Calculated properties

r2SCAN meta-GGA predicts that a (10-13) slab of hexagonal UPt3 has a work function of 4.39 eV. diffusion Monte Carlo on cohesion (with LDA's fixed nodes, against r²SCAN) gives antifluorite Rb2O a correction by diffusion Monte Carlo to the cohesive energy of 0.05 eV per atom. r2SCAN meta-GGA gives a (101) slab of calcium lanthanum tin nitride (CaLa2SnN) (No. 123) a work function of 2.38 eV. r2SCAN meta-GGA predicts that manganese nickel silicide (MnNiSi2) (No. 11) has a shear modulus of 83 GPa and a Young's modulus of 209 GPa. r2SCAN meta-GGA gives Ti2CN (No. 166) a shear modulus of 208 GPa and a Young's modulus of 501 GPa. In the lab, Ti2CN (alloy, Fm-3m) shows a Young's modulus of 430 GPa (sound velocity). HSE06 hybrid DFT predicts that scandium tungsten oxide (Sc2WO6) (No. 136) has a theoretical band gap of 3.95 eV. r2SCAN meta-GGA gives the (0001) surface of Zr5AgBi3 (P63/mcm) a surface energy of 1.25 J/m². r2SCAN meta-GGA predicts that the V-Ni-Sn compound VNi15Sn4 (No. 123) has a volume of 12.2 Å³ per atom. r2SCAN meta-GGA gives a (10-10) slab of beta-Zr2N2S a surface energy of 1.25 J/m². PBEsol+DMFT at 600 K with U = 7.6 eV and a fixed double counting predicts that scandium iron germanide (Sc4Fe4Ge7) (No. 139) (u: 7.6, double counting: fixed, bands: pbesol, kelvin: 600) has a magnetic ions' share of the states at the poorer edge of the gap by DMFT, taken as 0 if there is no gap or a wide band sets it of 0.00 %. HSE06 hybrid DFT predicts that AgCuGa2Te2Se2 (No. 5) has a theoretical least direct gap of 1.19 eV and a theoretical band gap with spin-orbit coupling of 1.03 eV. r2SCAN meta-GGA predicts that DyIr3B2 (P6/mmm) (remark: 4f moments left out) has a net magnetic moment of 0.00 μB per atom. r2SCAN meta-GGA gives Sr3(AsO4)2 (No. 166) a density of 4.96 g/cm³, an energy above competing phases of -162 meV/atom and a cohesive energy of 5.12 eV/atom. r²SCAN+rVV10 predicts that a (112) slab of scheelite-type CaSeO4 has a surface energy of 0.78 J/m². r2SCAN meta-GGA predicts that a (111) slab of orthorhombic PtSi has a work function of 5.14 eV. As measured, PtSi (Pnma) has a work function of 5.4 eV (300 K). r2SCAN meta-GGA predicts that Mg2Pt (I4/mcm) has a volume of 18.8 Å³ per atom.